DFT results

Q: What does r2SCAN meta-GGA give for Nb2PdTe4 (space group C2/m, No. 12)?
A: The B_0 is 73 GPa.

Q: What does r2SCAN meta-GGA give for Bi2PSc4Se (space group P4/mmm, No. 123)?
A: The B_0 is 76 GPa.

Task: estimate the SevenNet-0 (machine-learned potential) result for Al3Cu2Pt (space group P4/mmm, No. 123).
Answer: B_0 142 GPa

Q: What does SevenNet-l3i5 (machine-learned potential) give for CsRbMnF5 (space group Pmmm)?
A: The B_0 is 20 GPa.

Experimentally, KTaO3 (Pm-3m) has a bulk modulus of 230 GPa.
Task: estimate the HSE06 hybrid DFT result for perovskite potassium tantalate.
Answer: B_0 214 GPa

Task: estimate the SevenNet-0 (machine-learned potential) result for Hf2Mg2O8Sn (space group C2/m, No. 12).
Answer: B_0 112 GPa

Q: What does GGA-PBEsol give for CaGdPTe (space group R3m, No. 160)?
A: The B_0 is 58 GPa.

Task: estimate the r2SCAN meta-GGA result for B2Co3Ga2 (space group Cmmm, No. 65).
Answer: B_0 199 GPa

Task: estimate the GGA-PBEsol result for Ba3SSe2 (space group P-3m1, No. 164).
Answer: B_0 42 GPa

Q: What does SevenNet-0 (machine-learned potential) give for V2Co (space group I4/mcm)?
A: The B_0 is 204 GPa.

Task: estimate the GGA-PBEsol result for Ge2Ru (space group P4/mmm, No. 123).
Answer: B_0 148 GPa

Q: What does r2SCAN meta-GGA give for Mn7Ru (space group Im-3m, No. 229) (remark: doubtful)?
A: The B_0 is 112 GPa.

Task: estimate the SG4 result for Cu2Ta (space group I4/mmm, No. 139).
Answer: B_0 182 GPa

In the lab, ZnS (P63mc) shows a bulk modulus of 80 GPa (energy-dispersive x-ray diffraction in a diamond anvil cell).
Task: estimate the GGA-PBEsol result for wurtzite zinc sulfide.
Answer: B_0 79 GPa

Q: What does GGA-PBEsol give for Sc6Zn7 (space group R-3m)?
A: The B_0 is 80 GPa.

Q: What does r2SCAN meta-GGA give for La2Mg4PtZn (space group Amm2, No. 38)?
A: The B_0 is 53 GPa.

Task: estimate the MACE-MPA-0 (machine-learned potential) result for Ca4AgGeN2 (space group Amm2).
Answer: B_0 52 GPa

Task: estimate the GGA-PBEsol result for La3Cu7Pd2 (space group R-3m).
Answer: B_0 106 GPa

When MgSiO3 (Cmcm) is measured, the bulk modulus is 248 GPa (post-perovskite, zero-pressure value from equation-of-state fit to high-pressure data, laser-heated diamond anvil cell).
Q: What does rigid-ion Morse (force field) give for magnesium metasilicate post-perovskite?
A: The B_0 is 216 GPa.

Q: What does MACE-MPA-0 (machine-learned potential) give for IrLi5O4 (space group C2/m, No. 12)?
A: The B_0 is 71 GPa.

Q: What does GGA-PBEsol give for Fe2Ga3 (space group P-3m1)?
A: The B_0 is 123 GPa.

Task: estimate the PET-OMat-S (machine-learned potential) result for CaNO2V (space group I4/mcm, No. 140).
Answer: B_0 178 GPa

Q: What does r2SCAN meta-GGA give for NiPd2Ta (space group I4/mmm, No. 139)?
A: The B_0 is 235 GPa.

Q: What does PET-OMAD-S (machine-learned potential) give for V7Cu (space group I4/mmm)?
A: The B_0 is 171 GPa.

Task: estimate the PET-OMAD-S (machine-learned potential) result for Ni2Sc2Se7 (space group Fd-3m, No. 227).
Answer: B_0 90 GPa

Q: What does r2SCAN meta-GGA give for AgCuIr4 (space group Amm2, No. 38)?
A: The B_0 is 257 GPa.

Task: estimate the GFN1-xTB (tight binding) result for AgRh7 (space group Fm-3m, No. 225).
Answer: B_0 181 GPa

Task: estimate the PET-OMat-S (machine-learned potential) result for Hf4MnRu (space group Pmmn).
Answer: B_0 139 GPa

Q: What does PET-MAD-S 1.6 (machine-learned potential) give for Al2Ti2W (space group P4/mbm, No. 127)?
A: The B_0 is 144 GPa.

Q: What does rev-vdW-DF2 give for Sb2TeZn (space group R3m, No. 160)?
A: The B_0 is 35 GPa.

Task: estimate the EAM (force field) result for Pt8Ni (space group I4/mmm).
Answer: B_0 281 GPa

Task: estimate the PET-OMat-S (machine-learned potential) result for Al3Rh2W (space group P4/mmm, No. 123).
Answer: B_0 189 GPa